Calculated properties

[r²SCAN+SOC] Ba4SrSn5O15 (P4/mmm, #123): σ_cc/τ at zero doping and T = 900 K = 0.00043 ×10¹⁸ per Ω m s
[r2SCAN meta-GGA] CaZrIr (P4/nmm, #129), 193Ir Mössbauer spectroscopy: quadrupole splitting ΔE_Q of Ir = -0.26 mm/s, principal EFG component V_zz at the Ir site = -1.66 ×10²¹ V/m², EFG asymmetry parameter η at the Ir site = 0.00
[GW (G₀W₀@r²SCAN)] Ag2InGaTe4 (I-4): calculated energy band gap = 1.3 eV; vs lab value: AgGa0.5In0.5Te2 (alloy, I-42d): band gap 1.14 eV (film, optical absorption)
[r2SCAN meta-GGA] MgCN2 (P63/mmc), at 600 K: 100 × τ_4ph⁻¹/τ_total⁻¹ for heat-carrying modes = 24, percentage contribution of tunneling to thermal conductivity = 6
[r²SCAN+rVV10] Cs2HgIn2Br6 (P-1): principal EFG component V_zz at the Hg site = -7.33 ×10²¹ V/m², EFG asymmetry parameter η at the Hg site = 0.72
[r2SCAN meta-GGA] MgAu2Al (P4/mmm, #123): size of the Au NMR quadrupolar coupling C_Q = 59.8 MHz, maximum gold nuclear quadrupole resonance (NQR) frequency = 29.9 MHz
[r²SCAN with HSE06 band edges] rock salt BaO, Na_Ba: full width at half maximum of the emission band at 300 K for electron capture at charge 0 = 0.46 eV
[r²SCAN+SOC] Mn3Ni2Si (Fd-3m, #227): Mn orbital moment for magnetization along the a axis = 0.012 μ_B, Mn orbital magnetic moment (spin quantization axis along b) = 0.013 μ_B
[r2SCAN meta-GGA] Y2Ga (I4/mcm, #140): principal EFG component V_zz at the Y site = 6.26 ×10²¹ V/m², EFG asymmetry parameter η at the Y site = 0.55, principal EFG component V_zz at the Ga site = 7.27 ×10²¹ V/m², EFG asymmetry parameter η at the Ga site = 0.00, size of the Ga NMR quadrupolar coupling C_Q = 30.0 MHz, maximum gallium nuclear quadrupole resonance (NQR) frequency = 15.0 MHz
[r²SCAN+rVV10 with HSE06 band edges] galena (PbS) (Fm-3m, #225), Gd_Pb, at the chemical potential limit most favorable to the defect (remark: further charges may be stable): formation energy (E_F = E_g/2) = -0.14 eV
[r²SCAN+rVV10] NaPb2LaS4 (I4/mmm, #139): √⟨u²⟩ per Cartesian component for Na at 298 K = 0.143 angstrom, √⟨u²⟩ per Cartesian component for Pb at 298 K = 0.109 angstrom, √⟨u²⟩ per Cartesian component for La at 298 K = 0.094 angstrom, √⟨u²⟩ per Cartesian component for S at 298 K = 0.106 angstrom
[r²SCAN+SOC] NaLiCoO3 (C2/c, #15): orbital moment μ_L of Co for spins parallel to [0.93 0 1] = 0.022 μ_B